ZrSnS2Se2 (No. 156) | PBE0 | calculated smallest direct gap 2.289 eV
SiGe (No. 160), (0001) biaxial strain, ε_∥ = +2.4%, ε_⊥ = 0 | PBEsol (remark: doubtful: the gap is so narrow that the bands may be crossed or inverted) | calculated smallest direct gap 0.354 eV
SnZnO2 (No. 156) | revPBE | calculated smallest direct gap 0.842 eV
zinc-blende InP | HSE03 | calculated smallest direct gap 1.319 eV [experiment: band gap = 1.34 eV (zinc blende, 300 K)]
ThZnSe3 (No. 63) | HSE06 | calculated smallest direct gap 1.602 eV
CsLuS2O8 (No. 12) | r2SCAN | calculated smallest direct gap 6.264 eV
SnGeO4 (No. 65), shear strain of +1.8% between the [001] and [010] directions | r2SCAN | calculated smallest direct gap 1.677 eV
ZnTlGaO4 (R3m) | vdW-DF-cx | calculated smallest direct gap 0.359 eV
BiTeCl (No. 186), (0001) biaxial strain, ε_∥ = +4.5%, ε_⊥ = 0 | r2SCAN+D3(BJ) | calculated smallest direct gap 1.308 eV [experiment: unstrained BiTeCl (polar hexagonal layered, P63mc): band gap = 0.7 eV (optical spectroscopy)]
cubic SrTiO3 (No. 221), (110) biaxial strain, ε_∥ = +2.4%, ε_⊥ = 0 | PBE0 | calculated smallest direct gap 4.233 eV [experiment: unstrained SrTiO3 (perovskite, Pm-3m): smallest direct gap = 3.75 eV (ellipsometry)]
TiSiC2 (P63mc), +1.5% uniaxial strain along [0001] | GW (G₀W₀@PBE) | calculated smallest direct gap 1.699 eV
Pb2ZrTiO6 (No. 99), (100) biaxial strain, ε = -2.4% | PBEsol | calculated smallest direct gap 1.818 eV